{"compound": "MgAs2O6", "space_group": "P-31m, #162", "method": "evGW0", "computed band gap [eV]": 6.53}
{"compound": "RbDyO2", "space_group": "R-3m", "method": "r²SCAN", "ω_max(Γ) without LO-TO splitting [1/cm]": 482, "frequency of the most intense Raman mode in the 120–400 cm⁻¹ range [1/cm]": 363, "Raman efficiency of the most intense line between 120 and 400 cm⁻¹ [10⁻⁹ per cm and steradian]": 58.8, "peak area of the strongest Raman mode in the 120–400 cm⁻¹ region normalized to the area of the entire spectrum [%]": 96, "differential Raman cross-section per unit volume summed over all non-LO lines between 120 and 400 cm⁻¹ [10⁻⁹ per cm and steradian]": 58.8}
{"compound": "1T-ZrTe2", "space_group": "P-3m1", "method": "Boltzmann equation in r²SCAN+rVV10", "ratio of coherence conductivity κc to total lattice thermal conductivity κL at 300 K (BTE with the r2SCAN functional) [%]": 1.00, "r2SCAN BTE mode-averaged phonon linewidth normalized by frequency at 300 K [%]": 1.50}
{"compound": "Ta2NbSe2S4", "space_group": "Cm", "method": "G0W0@r²SCAN", "band narrowing at EF from r2SCAN to G0W0 [%]": -5, "G0W0 occupied bandwidth (r2SCAN starting point) [eV]": 6.37, "quasiparticle renormalization factor Z at EF from G₀W₀ on top of r²SCAN": 0.655}
{"compound": "Cd2GeI6", "space_group": "R-3m, #166", "method": "an optimally tuned hybrid (PBE-based)", "tuned short-range exact-exchange admixture [%]": 32.7, "Wannier spread Ω of the orbital used for tuning [Å²]": 3.56}
{"compound": "Ca3Ge2O7", "space_group": "Cmc21", "method": "Boltzmann equation in r²SCAN", "ratio of coherence conductivity κc to total lattice thermal conductivity κL at 300 K (BTE with the r2SCAN functional) [%]": 18.43, "ratio of largest to smallest principal lattice thermal conductivity at 300 K from the phonon Boltzmann equation at the r²SCAN level": 1.18, "worst-direction phonon thermal conductivity kph at 300 K (Boltzmann transport, r2SCAN) [W/(m·K)]": 4.46, "r2SCAN BTE mode-averaged phonon linewidth normalized by frequency at 300 K [%]": 2.70, "average lattice thermal conductivity at 300 K (r2SCAN) [W/(m·K)]": 4.91}
{"compound": "LaZn9Al2", "space_group": "I41/amd, #141", "method": "r²SCAN", "net spin moment [Bohr magnetons per atom]": 0.00}
{"compound": "FeCo3Ge", "space_group": "R-3m, #166", "method": "r²SCAN", "net spin moment [Bohr magnetons per atom]": 1.45}
{"compound": "H3O2", "space_group": "C2/c", "method": "r²SCAN+rVV10", "net spin moment [Bohr magnetons per atom]": 0.00}
{"compound": "Cu2HgSiS4", "space_group": "I-42m, #121", "method": "r²SCAN+rVV10", "shear modulus μ [GPa]": 30, "Young's modulus E [GPa]": 80}
{"compound": "γ′-GaSe", "method": "a calculation of effective masses (r²SCAN on HSE06+D3's structure, without spin-orbit coupling)", "splitting between the top two valence bands at the VBM [eV]": 1.48}
{"compound": "Cu2ZrIn", "space_group": "Fm-3m", "method": "GGA-PBEsol", "computed band gap [eV]": 0.00}
{"compound": "FeAs2O6", "space_group": "P-31m, #162", "method": "HSE", "computed lowest direct bandgap [eV]": 2.40}
{"compound": "double perovskite Ba2MgWO6", "space_group": "Fm-3m, #225", "method": "r²SCAN", "volume [Å3/atom]": 13.3, "experiment": "volume 13.32 Å³/atom (diffraction)"}
{"compound": "LiCaN", "space_group": "Pnma, #62", "method": "optB86b-vdW", "computed band gap [eV]": 1.52}
{"compound": "Sc3Ti5N8", "space_group": "R-3m", "system": "spin-orbit: if heavy", "method": "r²SCAN", "line resistivity at 8 nm linewidth and 300 K (square cross-section, r2SCAN with any spin-orbit coupling correction) [uOhm cm]": 36.1}
{"compound": "In3VO6", "space_group": "Ia-3, #206", "system": "gap: own, wavelength: 589, thickness: 30", "method": "r²SCAN+U with independent particles and r²SCAN+U's gap, where absorption reaches 1 per μm", "remark": "1.50 eV above the gap", "absorption onset (α = 1 μm⁻¹) [eV]": 2.70}
{"compound": "Ti4ZnN2", "space_group": "Cmcm, #63", "system": "(023) facet", "method": "r²SCAN", "surface energy per unit area [J m⁻²]": 2.17}
{"compound": "Ca2ScPt7As3", "space_group": "I-4m2", "method": "r²SCAN", "volume [Å3/atom]": 18.3}
{"compound": "SrY2Se4", "space_group": "Pnma, #62", "method": "r²SCAN+rVV10", "lattice thermal conductivity along the a axis at 300 K from the Boltzmann transport equation with r2SCAN [W/(m·K)]": 1.24, "κph(300 K) parallel to b from the Peierls–Boltzmann equation at the r²SCAN level [W/(m·K)]": 3.37, "c-axis phonon thermal conductivity κph at T = 300 K (Boltzmann transport equation, r²SCAN meta-GGA) [W/(m·K)]": 1.72, "mean free path above which phonons carry half of the heat at 300 K (Boltzmann transport, r²SCAN) [nm]": 15.9, "isotope-pure κph at T = 300 K, averaged over directions (BTE, r2SCAN) [W/(m·K)]": 2.14, "4-phonon to total scattering rate ratio for heat-carrying modes (phonon BTE, r2SCAN, 300 K) [%]": 13.3}
{"compound": "FeTiSbO6", "space_group": "P42nm, #102", "method": "r²SCAN+U", "remark": "without scattering by spins", "r2SCAN+U phonon thermal conductivity in the a direction at 300 K from Boltzmann transport theory [W/(m·K)]": 13.52, "lattice thermal conductivity along the b axis at 300 K (BTE, r2SCAN+U) [W/(m·K)]": 13.52, "lattice thermal conductivity along the c axis at 300 K (BTE, r2SCAN+U) [W/(m·K)]": 15.23, "largest principal value of the r2SCAN+U BTE lattice thermal conductivity tensor at 300 K [W/(m·K)]": 15.23, "r2SCAN+U BTE mean phonon thermal conductivity at 300 K neglecting phonon-isotope scattering [W/(m·K)]": 14.20}
{"compound": "Ga2CrTe4", "space_group": "P-3m1, #164", "method": "r²SCAN", "volume [Å3/atom]": 30.4}
{"compound": "ScHf3N", "space_group": "P3m1, #156", "method": "r²SCAN", "net spin moment [Bohr magnetons per atom]": 0.00}
{"compound": "BaHf15O31", "space_group": "P1, #1", "method": "PBE0", "net spin moment [Bohr magnetons per atom]": 0.00}